Computed values

We ran PBE on Ta2O5 (Cmmm) (started as Cmmm) and found that its volume is 14 Å³/atom. Experimentally, Ta2O5 (Pmmm) has a volume of 12.73 Å³/atom (diffraction).

When Pb$_2$SbNbO$_6$ (Amm2) is calculated with AM05, the volume is 16 Å³/atom.

We ran PBE on ZnLiF$_3$ (Pm$\bar{3}$m) and found that its volume is 10 Å³/atom.

We ran PBEsol on Ge$_2$Si$_3$C$_3$Sn$_2$ (R3m) (-1% (0001) biaxial strain) and found that its volume is 16 Å³/atom.

We ran PBE on In3AlO6 (R3) (+2.4% biaxial strain in the (0001) plane) and found that its volume is 12 Å³/atom.

We ran PET-OMat-S (machine-learned potential) on Pd$_2$CoRuSi$_8$ (P4mm) (-3% (001) biaxial strain) and found that its volume is 15 Å³/atom.

We ran PBEsol on Co4C2AsCl (P-6m2) (at 2 GPa) and found that its volume is 10 Å³/atom.

We ran r²SCAN on ordered Sn$_{0.0625}$Si$_{0.25}$Ge$_{0.6875}$ (Pm) (+2% (010) biaxial strain) and found that its volume is 23 Å³/atom.

When NbMoN2 (Pmma) is calculated with PET-OMAD-S (machine-learned potential), the volume is 10 Å³/atom.

When AlGa$_3$N$_2$AsP (Cm) (-1.5% (010) biaxial strain) is calculated with PET-OMat-S (machine-learned potential), the volume is 16 Å³/atom.

When KScSTe (R3m) is calculated with LDA, the volume is 25 Å³/atom.

We ran r²SCAN on PbHg4SeTe4 (R3m) and found that its volume is 36 Å³/atom.